Simulation summary

compound & space group & system & method & remark & highest phonon wavenumber at q = 0 (without LO–TO splitting) [cm⁻¹] & experiment \\
\hline
trigonal BaHfV$_2$O$_8$ & P-3m1 & - & DFT-r2SCAN & without LO-TO splitting & 989 & - \\
Ti2Pt2GeSn & R3m & - & DFT-r2SCAN & without LO-TO splitting & 293 & - \\
monoclinic Li$_2$TlAlSe$_2$S$_2$ & C2 & - & DFT-PBEsol & without LO-TO splitting & 445 & - \\
tetragonal Nb$_2$Ni$_4$Al$_3$Ge$_3$ & I4/mmm & 5 GPa & MACE-MPA-0 (machine-learned potential) & without LO-TO splitting & 324 & - \\
LiNbO3-type MgTiO$_3$ & - & under biaxial strain of +1% in the (10-10) plane & DFT-PBEsol & without LO-TO splitting & 776 & unstrained MgTiO3 (R-3): highest zone-centre phonon = 714 cm⁻¹ (powder, 293 K, Raman spectroscopy) \\
RbCO3 & R-3c & - & HISS & without LO-TO splitting & 1488 & - \\
rhombohedral NiCoO$_2$ & R-3m & under biaxial strain of +3.6% in the (0001) plane & DFT-PBEsol & without LO-TO splitting & 722 & - \\
monoclinic MgHg$_3$S$_2$Te$_2$ & Pm & under biaxial strain of +1.6% in the (001) plane & DFT-r2SCAN & without LO-TO splitting & 344 & - \\
rhombohedral CdAlPSe & R3m & - & DFT-r2SCAN & without LO-TO splitting & 404 & - \\
Ca2CdZn3Te6 & P3m1 & - & DFT-PBEsol & without LO-TO splitting & 242 & - \\
VAs2 & C2/m & - & PET-OMAD-S (machine-learned potential) & without LO-TO splitting & 332 & - \\
tetragonal Al$_2$SnSe & I-42d & under biaxial strain of +1% in the (110) plane & DFT-PBEsol & without LO-TO splitting & 333 & - \\
rhombohedral Ba$_2$AuCu & R3m & uniaxial strain ∥ [1-100]: +2.4% & DFT-PBEsol & without LO-TO splitting & 144 & - \\
orthorhombic Zn$_2$HfO$_4$ & Cmmm & - & PBE0 & without LO-TO splitting & 698 & - \\
tetragonal LiSrAs & P4/nmm & at the lattice parameters of LiSrP & DFT-PBEsol & without LO-TO splitting & 424 & - \\
rhombohedral BiSbAs$_2$ & R3m & uniaxial strain ∥ [1-100]: +0.5% & DFT (LDA) & without LO-TO splitting & 210 & - \\
L12 Pd3Sn & Pm-3m & +0.75% biaxial strain in the (111) plane & PET-OMAD-S (machine-learned potential) & without LO-TO splitting & 201 & - \\
trigonal InAl$_3$P$_4$ & P3m1 & shear strain of +2.25% between the [0001] and [1-100] directions & DFT-PBEsol & without LO-TO splitting & 451 & - \\
tetragonal TaNbMo$_6$ & P4/mmm & - & DFT-r2SCAN & without LO-TO splitting & 260 & - \\
monoclinic MgCdHg$_2$Se$_4$ & Cm & - & DFT-r2SCAN & without LO-TO splitting & 274 & - \\
tetragonal SrPbSSe & P4/mmm & - & DFT-r2SCAN & without LO-TO splitting & 194 & - \\
orthorhombic Zr$_6$Ta$_3$Ir$_2$Rh & Cmmm & under biaxial strain of +1.5% in the (100) plane & DFT-PBEsol & without LO-TO splitting & 211 & - \\
triclinic Si$_4$S$_7$O & P1 & at the lattice parameters of Ge$_4$S$_7$O & DFT-r2SCAN & without LO-TO splitting & 992 & - \\
orthorhombic Ti$_6$Mn$_3$TlCd$_2$ & Cmmm & - & DFT-PBEsol & without LO-TO splitting & 308 & - \\